{"formula": "Ge2SiN4", "sg": "I-42d", "case": "neutral Li interstitial, 28-atom cell", "xc": "LAK", "calculated widest gap near the Fermi level [eV]": 3.187, "calculated gap between filled and empty levels [eV]": 0.000}
{"formula": "CdZnS2", "sg": "P3m1, #156", "case": "S(i)^0 center, 32-site supercell", "xc": "hybrid DFT (HSE06)", "calculated widest gap near the Fermi level [eV]": 2.271, "calculated gap between filled and empty levels [eV]": 2.271}
{"formula": "Mg2TiGeO6", "sg": "R3, #146", "xc": "mBJ", "calculated widest gap near the Fermi level [eV]": 4.512, "calculated gap between filled and empty levels [eV]": 4.512}
{"formula": "SiC", "sg": "P3m1, #156", "case": "P(Si) center (site 4 of 5), doped with 5% phosphorus", "measured": "undoped SiC (6H, P63mc): band gap 3.03 eV (300 K)", "xc": "hybrid DFT (HSE06)", "calculated widest gap near the Fermi level [eV]": 2.321, "calculated gap between filled and empty levels [eV]": 0.000}
{"formula": "Zn3S2Se", "sg": "Cm, #8", "case": "V(S)^0 center (site 4 of 4), 36-site supercell", "xc": "HSE06@PBE", "calculated widest gap near the Fermi level [eV]": 2.393, "calculated gap between filled and empty levels [eV]": 2.393}
{"formula": "CdMgSSe", "sg": "R3m", "case": "neutral S-on-Se antisite, 28-atom cell", "xc": "mBJ", "calculated widest gap near the Fermi level [eV]": 2.718, "calculated gap between filled and empty levels [eV]": 2.718}
{"formula": "Al5GaP2As3Sb", "sg": "Cm, #8", "xc": "WC", "calculated widest gap near the Fermi level [eV]": 0.878, "calculated gap between filled and empty levels [eV]": 0.878}
{"formula": "Cd2SSe", "sg": "P-4m2", "xc": "LAK", "calculated widest gap near the Fermi level [eV]": 1.631, "calculated gap between filled and empty levels [eV]": 1.631}
{"formula": "CaPbF4", "sg": "P2_1/m, #11", "case": "O(F) center (site 1 of 4), doped with 12.5% oxygen", "xc": "PBEsol+D3", "calculated widest gap near the Fermi level [eV]": 2.994, "calculated gap between filled and empty levels [eV]": 0.033}
{"formula": "InGa4P5", "sg": "Imm2, #44", "case": "In(Ga)^0 center (site 2 of 2), 30-site supercell", "xc": "PBEsol+D3(BJ)", "calculated widest gap near the Fermi level [eV]": 1.175, "calculated gap between filled and empty levels [eV]": 1.175}
{"formula": "Ge3Si4", "sg": "R3m", "xc": "GFN1-xTB (tight binding)", "calculated widest gap near the Fermi level [eV]": 0.318, "calculated gap between filled and empty levels [eV]": 0.318}
{"formula": "GeSi2N4", "sg": "Pm", "case": "C substituting for N (site 5 of 8), 1 in 16", "xc": "PBE+D3(BJ)", "calculated widest gap near the Fermi level [eV]": 2.485, "calculated gap between filled and empty levels [eV]": 0.458}
{"formula": "Ga2AlAs3", "sg": "Pm, #6", "case": "Ga(Al)^0 center (site 2 of 2), 24-site supercell", "xc": "hybrid DFT (HSE06)", "calculated widest gap near the Fermi level [eV]": 1.298, "calculated gap between filled and empty levels [eV]": 1.298}
{"formula": "GaAlN2", "sg": "P3m1, #156", "case": "B(Ga) center, 1 out of 9", "xc": "PBE0@PBE", "calculated widest gap near the Fermi level [eV]": 4.731, "calculated gap between filled and empty levels [eV]": 4.731}
{"formula": "Ga2Al3P4As", "sg": "Cm, #8", "case": "Ga(P)^0 center (site 3 of 4), 30-site supercell", "xc": "DFT (r2SCAN)", "remark": "doubtful: the moment doesn't fit the electron count, so bands are partly filled on this k-mesh", "calculated widest gap near the Fermi level [eV]": 0.649, "calculated gap between filled and empty levels [eV]": 0.000}
{"formula": "GaAl3N4", "sg": "P3m1, #156", "case": "S(N) center (site 1 of 4), 1 out of 16", "measured": "GaAl3N4 (alloy, P63mc): band gap 5.2 eV (film, doped, 295 K, photoluminescence)", "xc": "DFT (LDA)", "calculated widest gap near the Fermi level [eV]": 2.592, "calculated gap between filled and empty levels [eV]": 0.000}